ZnSiN2(11-20) slab (space group R-3m), 8.5 Å film by revPBE+D3(BJ) -> calculated VBM–CBM gap 1.52 eV
HfTiO4 (space group I-4m2) by PBEsol+U -> calculated VBM–CBM gap 2.66 eV; vs experiment: HfTiO4 (orthorhombic, Pbcn): optical gap 3.42 eV (film, as deposited, indirect allowed transition, XPS Hf:Ti 0.48:0.52, optical absorption)
YVAs4 (space group Pmn21) by DFT (LDA) -> calculated VBM–CBM gap 0.00 eV
cubic SnBaO3 by HSE06@PBE -> calculated VBM–CBM gap 2.51 eV; vs experiment: band gap 3.15 eV (powder, diffuse reflectance)
zincblende ZnTe(110) slab, 19.7 Å film by DFT-PBEsol -> calculated VBM–CBM gap 1.33 eV; vs experiment: bulk ZnTe (F-43m): band gap 2.39 eV (2 K)
rocksalt LiI by HSE06@PBE -> calculated VBM–CBM gap 5.23 eV; vs experiment: band gap 6.1 eV (NaCl structure)
cristobalite-type GeO2(001) slab (space group P4_12_12), 11.0 Å film by HSE06@PBE -> calculated VBM–CBM gap 3.66 eV; vs experiment: bulk GeO2 (rutile, P42/mnm): band gap 4.6 eV
SnTiHf2S4Se4 (space group Cm) by PBE+D3(BJ) -> calculated VBM–CBM gap 0.00 eV
Al2BN3(100) slab (space group Cmc2_1), 8.9 Å film by PBE0@PBE -> calculated VBM–CBM gap 4.60 eV
FeNiB2 (space group P21/m), (010) surface, 10.6 Å film by rev-vdW-DF2 (remark: doubtful) -> calculated VBM–CBM gap 0.00 eV
ordered KCl0.5Br0.5(110) slab (space group P4/mmm), 9.8 Å film by HSE06@PBE -> calculated VBM–CBM gap 5.72 eV
ordered Sn0.5Ge0.5(11-20) slab (space group P3m1), 8.6 Å film, hydrogen-capped by PBEsol+D3(BJ) -> calculated VBM–CBM gap 0.62 eV